CoPt3 [Pmmn] by EAM (force field) -> K0 249 GPa
TiO2 [Fd-3m] by MACE-MPA-0 (machine-learned potential) -> mean atomic volume 25 A^3/atom; vs expt.: TiO2 (P42/mnm): volume 10.41 Å³/atom (diffraction)
LaAgO [P4/nmm] by MACE-MPA-0 (machine-learned potential) -> lowest zone-center optical phonon frequency (negative if imaginary) 50.08 cm⁻¹
K5CuAs2 [R-3m] by r²SCAN -> mean atomic volume 31 A^3/atom; vs expt.: K5CuAs2 (P63/mmc): volume 29.38 Å³/atom (diffraction)
CaF2 [P63/mmc], under 8 GPa pressure by HSE06 -> relative volume change -10.08 %
Ge20H46N2O2Zn2 [P-1] by rVV10 -> theoretical minimum direct energy gap 2.556 eV
Ag2In2STe3 [C2], under 1.5 GPa pressure by HSEsol -> theoretical band gap Eg 1.0 eV
Ge3Cl4Br2 [P-3m1], lattice fixed to that of Sn3Cl4Br2 by HSEsol -> theoretical minimum direct energy gap 3.359 eV
La3Rh4Sn4 [Immm] by r²SCAN -> density ρ 8.233 g/cm³, average nearest-neighbor distance 2.812 Å, unit cell dimension a 4.322 Å, unit-cell parameter b 4.481 Å, lattice constant c 27.14 Å, mean radius of the first coordination shell around the tin site 2.640 Å
MgCdZnSe3 [P63mc] by HSE06 -> average electron effective mass 0.14 mₑ
HfCoSi [Pnma], (010) plane strained biaxially by +2% by MACE-MPA-0 (machine-learned potential) -> energy relative to the unstrained structure 8.433 meV atom⁻¹, half-trace of the in-plane stress tensor (compression negative) 4.478 GPa
Zr3Co2Ga3 [P-62m] by PET-OMat-S (machine-learned potential) -> lowest zone-center optical phonon frequency (negative if imaginary) 113.0 cm⁻¹
MgFePd6 [P4/mmm], (001) plane strained biaxially by +1% by PET-OMat-S (machine-learned potential) -> mean atomic volume 15 A^3/atom
MgCd3S4 [P21/m] by HSEsol -> theoretical band gap Eg 1.4 eV
C4H20B4Cl2N2O6 [P-1], +1.6% uniaxial strain along [010] by rVV10 (remark: doubtful) -> harmonic mean of the directional hole effective masses 6.023 mₑ
NiAg3 [P4/nmm] by WC -> DOS within ~0.2 eV of EF 0.603 states/eV per atom, spin polarization near the Fermi level -38.07 %, maximum local spin moment 0.429 μ_B
GeSiC3 [Imm2] by PBEsol -> theoretical band gap Eg 0.0 eV
Cd2Zn3Se3Te2 [R3m], under 1.5 GPa pressure by HSE06 -> theoretical minimum direct energy gap 0.897 eV
YTiPd6 [Pmm2], on the lattice of YTiAu6 by mBEEF -> DOS within ~0.2 eV of EF 0.521 states/eV per atom
ZrPt3S4Se4 [P3m1], under 1 GPa pressure by rev-vdW-DF2 -> DOS within ~0.4 eV of EF 0.228 states/eV per atom
C14H12N2S4 [P-1] by r2SCAN+D3(BJ) -> density ρ 1.605 g/cm³, average nearest-neighbor distance 1.198 Å, unit cell dimension a 4.379 Å, unit-cell parameter b 8.929 Å, lattice constant c 9.289 Å, mean radius of the first coordination shell around the sulfur site 1.695 Å
HgRhF6 [R-3] by r²SCAN -> maximum local spin moment 0.643 μ_B
Hf3CrAl2C2 [P3m1] by SevenNet-0 (machine-learned potential) -> K0 133 GPa
NbWAgCu [Pmm2] by PET-OMat-S (machine-learned potential) (remark: without LO-TO splitting) -> highest-frequency Γ mode without LO–TO splitting 237 cm⁻¹
MnFeGe2 [P4/mmm], on the lattice of MnFeSi2 by PBEsol -> longitudinal wave velocity of the polycrystalline aggregate 7.114 km/s, polycrystalline shear wave velocity 3.415 km/s, elastic Debye temperature θD 523.9 K
orthorhombic AgCNS [Pnnm], -1% uniaxial strain along [001] by r²SCAN -> harmonic mean of the directional hole effective masses 0.905 mₑ, energy relative to the unstrained structure 0.105 meV atom⁻¹, uniaxial normal stress (compression negative) -0.103 GPa
Ni7CuN2 [P4/mmm] by r²SCAN -> DOS within ~0.2 eV of EF 0.941 states/eV per atom, spin polarization near the Fermi level -60.83 %, maximum local spin moment 1.056 μ_B
beta-TaNO [P21/c] by HSE06 -> unit cell dimension a 4.966 Å, unit-cell parameter b 5.027 Å, lattice constant c 5.170 Å, density ρ 11.02 g/cm³, average nearest-neighbor distance 2.022 Å, lattice parameter β (conventional cell) 99.72 °; vs expt.: a = 4.968, b = 5.037, c = 5.185 Å (powder, on the paper's own axes)
NbMnRhAl [F-43m] by RPA@PBEsol (remark: doubtful: it includes the strain energy of another functional's geometry) -> enthalpy of formation -0.5 eV atom⁻¹
BaPbCl4 [P4/mmm] by HSE06 -> enthalpy of formation -2.0 eV atom⁻¹
MgAuBi [P63/mmc] by LDA -> enthalpy of formation -0.1 eV atom⁻¹
marcasite FeS2 [Pnnm], +2.4% uniaxial strain along [010] by r²SCAN -> longest Fe–neighbour distance in the first coordination sphere 2.271 Å, mean ε_trans -0.186 %